First-principles data

According to PBEsol+SOC, InS in Fm-3m, no. 225 has an electronic density of states near the Fermi level (within about 0.2 eV) of 0.513 states/eV per atom and a mean Fermi speed of 7.530 10⁵ m/s.

According to LDA, IrCo in R-3m, no. 166 (-0.8% [11-20] uniaxial strain) (remark: not the ground state) has an electronic density of states near the Fermi level (within about 0.2 eV) of 1.484 states/eV per atom, a mean Fermi speed of 3.790 10⁵ m/s, a near-E<sub>F</sub> spin polarization of -3.35 %, a largest single-site spin moment (m<sub>max</sub>) of 1.261 μB, a strain energy of 1.362 meV atom⁻¹ and a uniaxial stress (tension positive) of -4.384 GPa.

According to rev-vdW-DF2, ordered In<sub>0.25</sub>Ga<sub>0.75</sub>Te in P3m1, no. 156 (biaxially strained by +1% in the (0001) plane) (remark: doubtful) has an electronic density of states near the Fermi level (within about 0.2 eV) of 0.027 states/eV per atom.

According to PBE, PbHgZn<sub>2</sub>Te<sub>4</sub> in Cm, no. 8 (same cell size and shape as CdHgZn<sub>2</sub>Te<sub>4</sub>) (remark: doubtful) has an electronic density of states near the Fermi level (within about 0.2 eV) of 0.056 states/eV per atom.

According to r2SCAN, KSrNbTaO<sub>6</sub> in F-43m, no. 216 has an electronic density of states near the Fermi level (within about 0.2 eV) of 0.174 states/eV per atom.

According to WC, WTiV2Si4 in Pmm2 (-2.25% biaxial strain in the (100) plane) has an electronic density of states near the Fermi level (within about 0.2 eV) of 0.488 states/eV per atom.

According to r2SCAN, Y<sub>2</sub>GaSn<sub>2</sub>Sb in Amm2, no. 38 has an electronic density of states near the Fermi level (within about 0.2 eV) of 0.340 states/eV per atom.

According to TPSS, La2AgInSb4 in P-4m2 has an electronic density of states near the Fermi level (within about 0.2 eV) of 0.413 states/eV per atom.

According to RPBE, ordered Sn<sub>0.5</sub>Si<sub>0.5</sub> in Pmma, no. 51 has an electronic density of states near the Fermi level (within about 0.2 eV) of 0.124 states/eV per atom.

At the r2SCAN level, rock salt LaSb (remark: doubtful) shows an electronic density of states near the Fermi level (within about 0.2 eV) of 0.071 states/eV per atom.

According to LDA, TaTiRe<sub>2</sub> in P2/m, no. 10 has an electronic density of states near the Fermi level (within about 0.2 eV) of 0.526 states/eV per atom.

At the PBE level, TaWN2 in P3m1 (+3% biaxial strain in the (11-20) plane, other dimensions held) shows an electronic density of states near the Fermi level (within about 0.2 eV) of 0.836 states/eV per atom, a mean Fermi speed of 2.489 10⁵ m/s, a strain energy of 43.59 meV atom⁻¹ and a direction-averaged in-plane stress σ<sub>ip</sub> (positive for tension) of 17.34 GPa.

According to PBE, Pt<sub>3</sub>Ga<sub>3</sub>BC in Amm2, no. 38 has an electronic density of states near the Fermi level (within about 0.2 eV) of 0.444 states/eV per atom.

At the revPBE+D3(BJ) level, Hg3Cd in P63/mmc (remark: doubtful) shows an electronic density of states near the Fermi level (within about 0.2 eV) of 0.314 states/eV per atom.

At the rev-vdW-DF2 level, ordered Si<sub>1.5</sub>Sn<sub>0.5</sub>C in P3m1, no. 156 (under an applied pressure of 2 GPa) (remark: doubtful: the k-mesh, or the interpolation on it, may be too coarse) shows an electronic density of states near the Fermi level (within about 0.2 eV) of 0.309 states/eV per atom.

According to r2SCAN, L12 Pd3Fe in Pm-3m has an electronic density of states near the Fermi level (within about 0.2 eV) of 0.562 states/eV per atom, a near-E<sub>F</sub> spin polarization of -47.43 %, a G<sub>VRH</sub> of 69.90 GPa, a Hill-averaged Young's modulus of 186.5 GPa, an elastic stiffness constant C<sub>11</sub> of 245.5 GPa and an elastic stiffness constant C<sub>12</sub> of 158.3 GPa. In experiments on Pd3Fe (Pm-3m), the C11 is 206 GPa (L12 ordered (Cu3Au type), 80 K).

According to PBEsol, Co<sub>2</sub>CuAl<sub>3</sub> in C2/m, no. 12 ((001) in-plane biaxial strain of -3.6%, no out-of-plane cell relaxation) has an electronic density of states near the Fermi level (within about 0.2 eV) of 0.609 states/eV per atom, a near-E<sub>F</sub> spin polarization of -20.91 % and a largest single-site spin moment (m<sub>max</sub>) of 0.455 μB.

According to r2SCAN, PbSiGe<sub>2</sub> in Pmm2, no. 25 (sheared by +2.25% between the [100] and [001] axes) has an electronic density of states near the Fermi level (within about 0.2 eV) of 0.049 states/eV per atom.

According to LDA (VWN), CoIn<sub>2</sub>Ni in P4/mmm, no. 123 has an electronic density of states near the Fermi level (within about 0.2 eV) of 0.688 states/eV per atom, a near-E<sub>F</sub> spin polarization of -21.96 % and a largest single-site spin moment (m<sub>max</sub>) of 0.680 μB.

At the PBEsol level, RuFe<sub>2</sub>Pd in P4/mmm, no. 123 (biaxially strained by -0.75% in the (100) plane) (remark: not the ground state) shows an electronic density of states near the Fermi level (within about 0.2 eV) of 1.598 states/eV per atom, a near-E<sub>F</sub> spin polarization of -25.95 %, a largest single-site spin moment (m<sub>max</sub>) of 2.774 μB, a strain energy of 0.311 meV atom⁻¹ and a direction-averaged in-plane stress σ<sub>ip</sub> (positive for tension) of -0.473 GPa.

According to r2SCAN, hexagonal NbSi<sub>2</sub> (biaxially strained by -2.4% in the (0001) plane) has an electronic density of states near the Fermi level (within about 0.2 eV) of 0.391 states/eV per atom, a strain energy of 24.26 meV atom⁻¹ and a direction-averaged in-plane stress σ<sub>ip</sub> (positive for tension) of -11.31 GPa.

At the rev-vdW-DF2 level, SnWSe4 in P-3m1 (remark: doubtful: the average over energy may be far from the value at the Fermi level itself, and can even change the other way) shows an electronic density of states near the Fermi level (within about 0.2 eV) of 0.286 states/eV per atom.

According to r2SCAN, SrAu5 in P6/mmm (remark: doubtful) has an electronic density of states near the Fermi level (within about 0.2 eV) of 0.381 states/eV per atom.

At the r2SCAN+rVV10 level, Re2SSe2Te in P3m1 shows an electronic density of states near the Fermi level (within about 0.2 eV) of 0.747 states/eV per atom.

According to optB88-vdW, ordered Ge<sub>0.4</sub>Sn<sub>0.6</sub> in R-3m, no. 166 (remark: doubtful) has an electronic density of states near the Fermi level (within about 0.2 eV) of 0.093 states/eV per atom.

At the LDA level, Al<sub>4</sub>NbRu<sub>5</sub> in P4/m, no. 83 shows an electronic density of states near the Fermi level (within about 0.2 eV) of 0.569 states/eV per atom.

At the PBE level, ordered Ta<sub>0.5</sub>Nb<sub>0.5</sub>W in P2/m, no. 10 (-3% [100] uniaxial strain) shows an electronic density of states near the Fermi level (within about 0.2 eV) of 0.654 states/eV per atom.

At the PBEsol level, Co<sub>3</sub>Ni<sub>4</sub>Cu<sub>3</sub> in P3m1, no. 156 shows an electronic density of states near the Fermi level (within about 0.2 eV) of 0.929 states/eV per atom, a near-E<sub>F</sub> spin polarization of -56.24 % and a largest single-site spin moment (m<sub>max</sub>) of 1.758 μB.

According to PBE+SOC, dhcp Co has an electronic density of states near the Fermi level (within about 0.2 eV) of 0.892 states/eV per atom, a mean Fermi speed of 3.044 10⁵ m/s and a largest single-site spin moment (m<sub>max</sub>) of 1.658 μB. As measured, Co (phase not stated) has an ordered moment of 1.71 μB (for Co, net of 3d and 4s parts, neutron diffraction).

According to r2SCAN+D3(BJ), NbSnS<sub>2</sub>Se<sub>2</sub> in Cm, no. 8 (sheared by +3.6% between the [010] and [100] axes) has an electronic density of states near the Fermi level (within about 0.2 eV) of 0.378 states/eV per atom, a strain energy of 2.094 meV atom⁻¹ and a τ<sub>shear</sub> of 0.684 GPa.

At the PBE level, TaMoSTe<sub>3</sub> in P3m1, no. 156 shows an electronic density of states near the Fermi level (within about 0.2 eV) of 0.610 states/eV per atom.

At the rev-vdW-DF2 level, cubic ZrN (+1.5% [001] uniaxial strain) shows an electronic density of states near the Fermi level (within about 0.2 eV) of 0.339 states/eV per atom, a mean Fermi speed of 10.01 10⁵ m/s, a strain energy of 4.243 meV atom⁻¹ and a uniaxial stress (tension positive) of 7.095 GPa.